Calculated properties

Q: What does LDA give for CrGa2 (space group P6/mmm)?
A: The electronic DOS in a window of about ±0.2 eV centered on the Fermi energy is 0.645 states/eV per atom, the mean Fermi velocity ⟨v_F⟩ is 3.545 10⁵ m/s, the spin polarization near E_F is 39.31 % and the largest local magnetic moment (spin contribution) is 2.551 Bohr magnetons.

Q: What does vdW-DF2 give for 1T-PtSe2 (space group P-3m1) (+1.5% uniaxial strain along [11-20], other dimensions held)?
A: The electronic DOS in a window of about ±0.2 eV centered on the Fermi energy is 0.099 states/eV per atom, the E_strained − E_unstrained is 1.982 meV atom⁻¹ and the axial stress under uniaxial loading (tensile positive) is 1.597 GPa.

Q: What does PBEsol give for ZrSnO4 (space group I-4m2) (+2.4% biaxial strain in the (001) plane) (remark: without LO-TO splitting)?
A: The highest optical phonon frequency at Γ is 636 cm^-1.

Q: What does HSE06 give for cubic TiNiCuAl (space group F-43m) (remark: without LO-TO splitting)?
A: The highest optical phonon frequency at Γ is 310 cm^-1.

Q: What does HSE06 give for tetragonal SrMgAg5 (space group I-4m2)?
A: The incompressibility is 56 GPa.

Task: estimate the PET-OMat-S (machine-learned potential) result for trigonal Ti3TaC2As2 (space group P3m1) (remark: without LO-TO splitting).
Answer: highest optical phonon frequency at Γ 603 cm^-1

Q: What does r2SCAN give for tetragonal Sr3In (space group P4/mmm)?
A: The phonon-limited basal-plane resistivity at 300 K is 37.28 μΩ cm, the ρ_c (phonon-limited, 300 K) is 25.82 μΩ cm, the electron-phonon coupling strength λ is 0.356 and the 300 K electron mean free path is 7.881 nm.

Q: What does r2SCAN give for delafossite YCuO2 (space group R-3m)?
A: The lattice parameter a is 3.533 Å, the unit cell dimension c is 17.00 Å, the mass density is 5.001 g/cm3, the ⟨d_NN⟩ is 1.927 Å, the shortest bond length from Y to its first coordination sphere is 2.283 Å and the maximum distance from Y to its first-shell neighbors is 2.283 Å.
In experiments on YCuO2 (R-3m), a = 3.53, c = 17.13 Å (3-layer polytype, powder).